compound; space group; system; method; remark; result; observed
GeSb2Te4; #166; under biaxial strain of +0.5% in the (10-10) plane; PBEsol; -; strain normal to the (10-10) plane -0.654 %; -
HfO2; #137; -; r2SCAN; -; theoretical band gap 5.10 eV; HfO2 (monoclinic, P21/c): band gap = 6.0 eV (approximate)
HfNbSe4; #12; -; PBE; doubtful: it includes the strain energy of another functional's geometry; formation energy -1.08 eV/atom; -
InAl3O6; #155; ordered R3 structure with 38% unlike-atom pairs; PBEsol; -; formation energy -2.69 eV/atom; -
GaAlN2; #156; under biaxial strain of +2% in the (0001) plane; PBE+D3(BJ); -; theoretical band gap 2.67 eV; -
AgGaCl4; C2/m; -; MACE-MPA-0+D3(BJ) (machine-learned potential); -; lowest optical phonon at the zone centre (negative if imaginary) 27.55 cm⁻¹; -
TiWCN; P3; -; PET-OMat-S (machine-learned potential); -; elastic constant C44 143.6 GPa; -
CoInMnO4; #15; -; r2SCAN; -; largest spin moment on one atom 3.810 μB; -
Ruddlesden-Popper Sr2TiO4; #139; under biaxial strain of -1% in the (110) plane; PET-OMat-S (machine-learned potential); -; volume 13.8 Å³/atom; unstrained Sr2TiO4 (I4/mmm): volume = 13.58 Å³/atom (diffraction)
chalcopyrite ZnSnAs2; I-42d; -; PBEsol; -; "density 5.525 g/cm³; mean distance to the nearest neighbour 2.495 Å; lattice constant a 5.846 Å; lattice constant c 11.75 Å; mean distance from the Sn site to its 4 nearest neighbours 2.624 Å"; density = 5.53 g/cm³ (298 K, pycnometry), a = 5.851, c = 11.704 Å (chalcopyrite, 298 K)
SnGeTe2; #8; -; HSE06; -; theoretical smallest direct gap 0.231 eV; -
HfTi3Si4; Pm; +3% uniaxial strain along [010]; PBE; -; "longest distance from Si to its first shell of neighbours 2.833 Å; mean transverse strain -0.822 %"; -
L12 NbRh3; -; -; PBE; without LO-TO splitting; highest zone-center phonon 211 cm-1; -
PbZnTe2; #156; -; PET-MAD-S 1.6 (machine-learned potential); doubtful: it relaxed to a cell whose proportions differ from the given one's by over 8%; volume 33.2 Å³/atom; -
ZnPdAl2; #225; -; PET-OMAD-S (machine-learned potential); without LO-TO splitting; highest zone-center phonon 240 cm-1; -
Nb2O5; #10; -; r2SCAN; -; formation energy -2.86 eV/atom; formation enthalpy = -454 kcal/mol, or -2.812 eV/atom (high-temperature form, 298 K)
MoC; #194; at a pressure of 10 GPa; RPBE; -; "density of states within about 0.2 eV of the Fermi level 0.378 states/eV per atom; mean Fermi velocity 3.605 10⁵ m/s"; -
GaSe; -; nanosheet; PBEsol; -; electron affinity 3.74 eV; -
KCrSe2; R-3m; +1.5% biaxial strain in the (0001) plane, other dimensions held; MACE-MPA-0 (machine-learned potential); -; "energy relative to the unstrained cell 3.637 meV/atom; mean in-plane stress, positive in tension 1.571 GPa"; -
Cd3Hg2ZnTe6; #156; -; PET-MAD-S 1.6 (machine-learned potential); -; volume 34.2 Å³/atom; -
Ni3SO6; R3; -0.75% biaxial strain in the (0001) plane; PBE; not the ground state; "largest spin moment on one atom 1.580 μB; energy relative to the unstrained cell 1.239 meV/atom; mean in-plane stress, positive in tension -2.812 GPa"; -
TiY2Ge2; #127; -; PBE; -; volume 21.9 Å³/atom; -
Ta3Ti2C5; #12; -; PET-OMat-S (machine-learned potential); -; bulk modulus 287 GPa; -
ZrTi3Nb2N6; P4/mmm; +3% uniaxial strain along [100]; PBEsol; -; volume 10.3 Å³/atom; -